HSE06 run on HgZn3Te4 (space group I-42m) finished: theoretical least direct gap = 1.63 eV, theoretical band gap with spin-orbit coupling = 1.33 eV
HSE06 run on cadmium nickel oxide Cd15NiO16 (space group Im-3m, No. 229) (remark: the magnetic order is undecided) finished: net magnetic moment = 0.1 μB/atom
HSEsol run on GaGe26Te27 (space group Fm-3m) finished: theoretical band gap = 0.0 eV
r2SCAN run on La2Rh3Al5 (space group Ibam), (010) surface finished: surface energy = 1.3 J/m2
r2SCAN+rVV10 run on Ag3BiTe4 (space group C2/m) finished: density = 7.93 g/cm³, energy above competing phases = 42 meV/atom, cohesive energy = 2.82 eV/atom, states at Fermi level = 0.37 per eV per atom
r2SCAN run on praseodymium copper sulfide PrCuS2 (space group P21/c, No. 14) finished: density = 5.49 g/cm³, energy above competing phases = -32 meV/atom
DD-r2SCANH with spin-orbit coupling run on β-BiNbO4 finished: theoretical band gap = 4.1 eV; vs experimental value: optical gap 3.36 eV (at an unstated temperature, by diffuse reflectance, on a polycrystal)
r2SCAN run on intermetallic ZrCu (space group Cm, No. 8) (remark: the magnetic order is undecided) finished: net magnetic moment = 0.1 μB/atom
r2SCAN run on bismuth palladium oxide BiPd2O4 (space group P-1, No. 2), (10-1) facet finished: surface energy = 1.1 J/m2
r2SCAN run on SrO2 (space group Immm), (110) surface finished: surface energy = 0.5 J/m2
r2SCAN run on Y5ScN6 (space group C2/m) finished: volume = 14 Å³/atom
r2SCAN run on intermetallic Mg4Zr (space group I4/mmm, No. 139) finished: shear modulus = 33 GPa, Young's modulus = 81 GPa
HSEsol run on Cu12Nb3SbTe16 (space group I-43m, No. 217) finished: formation energy = -0.3 eV/atom
r2SCAN+rVV10 run on lanthanum germanide LaGe (space group Pnma, No. 62) finished: theoretical band gap = 0.0 eV; vs experimental value: band gap 0 eV (metallic, no gap)
r2SCAN+rVV10 run on indium tin telluride In2SnTe (space group R3m, No. 160) finished: shear modulus = 14 GPa, Young's modulus = 37 GPa
r2SCAN+rVV10 run on intermetallic Dy3Cu6Sn5 (space group Immm, No. 71) finished: bulk modulus = 100 GPa
r2SCAN run on B2 RhIn(211) surface finished: work function = 4.5 eV
r2SCAN+rVV10 run on MgCd5P2Cl6 (space group P-3m1, No. 164) finished: volume = 25 Å³/atom
r2SCAN, against HSE06's band edges run on Ca3Ta2O8 (space group I41/a), interstitial Ag finished: defect's donor level, below the conduction-band bottom = 1.24 eV, defect's acceptor level, above the valence-band top = 4.75 eV, defect's deepest level, from the nearer band edge = 1.24 eV
r2SCAN run on ThMnSi2 (space group Cmcm) finished: energy of the cheapest swap of two unlike atoms = 1.29 eV
r2SCAN+rVV10 run on VCl3·6H2O (space group P21/c) finished: volume = 10 Å³/atom
r2SCAN run on Al2Te2Se (space group Imm2) finished: shear modulus = 17 GPa, Young's modulus = 43 GPa
HSEsol run on strontium cadmium zinc phosphide Sr16CdZn7P16 (space group P1, No. 1) finished: net magnetic moment = 0.0 μB/atom
PBEsol run on orthorhombic MgGeN2 finished: density = 4.40 g/cm³, energy above competing phases = -243 meV/atom; vs experimental value: density 4.41 g/cm³ (X-ray density, X-ray powder diffraction)
r2SCAN run on Dy2Rh3Si (space group R-3m) (remark: 4f moments left out) finished: net magnetic moment = 0.0 μB/atom
HSE06 run on langbeinite-type Cs2Mg2W3O12 finished: theoretical least direct gap = 6.40 eV, density = 5.30 g/cm³, energy above competing phases = -16 meV/atom
r2SCAN run on Bi3Al5O12 (space group Ia-3d) finished: net magnetic moment = 0.0 μB/atom
BEEF-vdW, on RPBE's structures run on AlB2-type NbB2 (space group P6/mmm), (10-11) surface finished: adsorption energy of H by BEEF-vdW = -0.22 eV
r2SCAN+rVV10 run on intermetallic K2Cd6Sn3 (space group P-62m, No. 189) finished: bulk modulus = 34 GPa
r2SCAN run on D03-ordered Fe3Co(210) surface finished: work function = 4.2 eV
r2SCAN run on Pr3ScCo8Sb8 (space group P4/mmm), (001) surface finished: adsorption energy of H by r2SCAN = 0.14 eV, adsorption energy of S by r2SCAN = -1.44 eV, adsorption energy of H less that of S by r2SCAN = 1.57 eV
r2SCANh run on In2GeTe (space group I-42d, No. 122), neutral point defect V_Te, tellurium chemical potential at its upper limit finished: formation energy = 3.0 eV